Calculated properties

Q: What does GFN1-xTB (tight binding) give for zincblende indium phosphide (F$\bar{4}$3m, #216)?
A: The K$_{0}$ is 68 GPa.
Measurements on it find a bulk modulus of 71.1 GPa (zincblende, ultrasonic).

Task: estimate the PBE+D3(BJ) result for SnNbS$_{2}$Se$_{2}$ (P3m1, #156) (remark: doubtful).
Answer: DOS within ~0.4 eV of E$_{F}$ 0.544 states/eV per atom

Task: estimate the GGA-PBEsol result for Na$_{3}$LiBr$_{4}$ (P$\bar{4}$3m, #215).
Answer: Voigt–Reuss–Hill shear modulus 2.59 GPa, modulus of elasticity (Hill average) 7.37 GPa, elastic stiffness c11 17.29 GPa, elastic stiffness c12 14.73 GPa and elastic stiffness c44 4.15 GPa

Task: estimate the GGA-PBEsol result for Pd$_{3}$Co$_{3}$Si$_{2}$Ge (Pm, #6) (+4.5% shear strain between [001] and [010]).
Answer: net spin moment 0.22 Bohr magnetons per atom

Task: estimate the GGA-PBEsol result for CaSnZr$_{2}$O$_{6}$ (P4/mmm, #123) (remark: without LO-TO splitting).
Answer: highest-frequency Γ mode without LO–TO splitting 789 cm^-1

Task: estimate the GGA-PBEsol result for bismuth oxysulfide (I4/mmm, #139) (on the lattice of Bi2O2Se).
Answer: average nearest-neighbor distance 2.509 angstrom and avg. NN distance at the S site (20 neighbors) 3.517 angstrom

Task: estimate the GGA-PBEsol result for hafnium silicon selenide (P4/nmm, #129).
Answer: volume 17.6 Å3/atom
In experiments on it, the volume is 18.27 Å³/atom (diffraction).

Q: What does LAK give for Y$_{3}$Sc$_{4}$N$_{7}$ (Cm, #8)?
A: The direction-averaged hole mass m$_{h}$ (harmonic mean) is 0.382 mₑ.

Task: estimate the GGA-PBE result for V$_{6}$AlSb (Pm$\bar{3}$, #200).
Answer: DOS within ~0.2 eV of E$_{F}$ 1.526 states/eV per atom

Q: What does PET-OMAD-S (machine-learned potential) give for Na$_{2}$LiF$_{3}$ (P$\bar{3}$m1, #164) (+2% biaxial strain in the (0001) plane) (remark: without LO-TO splitting)?
A: The highest-frequency Γ mode without LO–TO splitting is 466 cm^-1.

Task: estimate the rev-vdW-DF2 result for FeNiCl$_{4}$ (C2/m, #12).
Answer: volume 20.1 Å3/atom

Task: estimate the GGA-PBE result for HfSnTe2Se2 (C2).
Answer: lowest optical-branch frequency at the BZ center (negative for an imaginary mode) 20.85 cm^-1

Task: estimate the r²SCAN result for In$_{2}$GaAlP$_{4}$ (Cm, #8) (-3% biaxial strain in the (001) plane).
Answer: E(ε) − E(0) 18.46 meV/atom and direction-averaged in-plane stress σ$_{ip}$ (positive for tension) -4.412 GPa

Task: estimate the GGA-PBEsol result for SnSi$_{3}$C$_{4}$ (P3m1, #156).
Answer: lattice parameter a 3.199 angstrom, lattice parameter c 10.54 angstrom, crystallographic density D$_{x}$ 4.465 g/cc and average nearest-neighbor distance 1.907 angstrom

Task: estimate the MACE-MPA-0 (machine-learned potential) result for LaTi3Si4 (Pm).
Answer: volume 17.7 Å3/atom

Task: estimate the PET-MAD-S 1.6 (machine-learned potential) result for calcium disilicide (Fm$\bar{3}$m, #225).
Answer: total-energy difference E − E_R$\bar{3}$m 976.7 meV/atom

Task: estimate the HSE06@PBE result for beta-NaFeO2-type zinc germanium nitride (-3% biaxial strain in the (001) plane).
Answer: computed E$_{g}$ 3.35 eV
Experiment gives unstrained ZnGeN2 (beta-NaFeO2-type orthorhombic, Pna21) a band gap of 3.4 eV (powder, UV-vis diffuse reflectance).

Task: estimate the LDA result for AlInPAs (R3m) (+0.8% biaxial strain in the (11-20) plane).
Answer: computed E$_{g}$ 0.70 eV

Q: What does PET-OMat-S (machine-learned potential) give for Ti$_{3}$VO$_{6}$ (Pm, #6) (+2% uniaxial strain along [010]) (remark: doubtful: it relaxed to a cell whose proportions differ from the given one's by over 8%)?
A: The E(ε) − E(0) is 2.741 meV/atom and the stress along the uniaxial loading direction (positive for tension) is 3.890 GPa.

Q: What does SCAN give for Pb2WReO6 (Fm-3m)?
A: The net spin moment is 0.11 Bohr magnetons per atom.

Q: What does PBE+D3(BJ) give for MoAsBr (R3m, #160) (remark: doubtful)?
A: The average ε$_{∞}$ is 21.84 and the direction-averaged n(0) is 4.674.

Task: estimate the GGA-PBE result for NiAgRu$_{2}$ (P4mm, #99).
Answer: E$_{form}$ 0.24 eV per atom

Task: estimate the GGA-PBEsol result for TiNbGe$_{4}$ (F222, #22) (-4.5% biaxial strain in the (001) plane, other dimensions held).
Answer: DOS within ~0.2 eV of E$_{F}$ 0.300 states/eV per atom, E(ε) − E(0) 68.52 meV/atom and direction-averaged in-plane stress σ$_{ip}$ (positive for tension) -17.01 GPa

Q: What does vdW-DF2 give for WMoCo$_{6}$ (P$\bar{6}$m2, #187) (+1% uniaxial strain along [11-20])?
A: The computed E$_{g}$ is 0.00 eV.

Task: estimate the PBE+D3(BJ) result for HgI2-type zinc chloride.
Answer: crystallographic density D$_{x}$ 3.133 g/cc, average nearest-neighbor distance 2.290 angstrom, lattice parameter a 3.678 angstrom, lattice parameter c 10.68 angstrom and shortest Zn–X distance (X any atom) 2.290 angstrom
When it is measured, the density is 3.09 g/cm³ (β, calculated from lattice parameters) and a = 3.7, c = 10.67 Å (X-ray diffraction).

Task: estimate the GGA-PBE result for VAu$_{4}$Cd (P2$_{1}$, #4).
Answer: volume 18.3 Å3/atom

Q: What does GFN1-xTB (tight binding) give for InGaN2 (P-4m2) (+1% uniaxial strain along [110])?
A: The E(ε) − E(0) is 0.358 meV/atom and the stress along the uniaxial loading direction (positive for tension) is 0.767 GPa.

Q: What does GGA-PBEsol give for HfZrN$_{2}$ (R$\bar{3}$m, #166) (-2.25% biaxial strain in the (0001) plane)?
A: The lattice parameter a is 3.120 angstrom, the lattice parameter c is 16.05 angstrom, the crystallographic density D$_{x}$ is 10.96 g/cc, the average nearest-neighbor distance is 2.226 angstrom, the shortest center-to-vertex distance in the N coordination polyhedron is 2.208 angstrom and the longest N bond length in the first coordination shell is 2.280 angstrom.

Task: estimate the PET-MAD-S 1.6 (machine-learned potential) result for Ta$_{3}$WHfC$_{5}$ (Imm2, #44) (remark: without LO-TO splitting).
Answer: highest-frequency Γ mode without LO–TO splitting 633 cm^-1

Q: What does GGA-PBE give for Ni$_{3}$Pt (Pm$\bar{3}$m, #221) (on the lattice of Ni3Fe)?
A: The net spin moment is 0.55 Bohr magnetons per atom.
Experimentally, unstrained Ni3Pt (Cu3Au type, Pm-3m) has a saturation moment per atom of 0.415 μB (0 K, ordered state).

Q: What does PBE+D3(BJ) give for Al4P2BiSb (Pmm2) (-1.2% uniaxial strain along [010])?
A: The volume is 25.1 Å3/atom.

Task: estimate the PET-OMAD-S (machine-learned potential) result for SnGe (Pmma) (+1.5% shear strain between [100] and [010]).
Answer: E(ε) − E(0) 0.356 meV/atom and shear stress component 0.256 GPa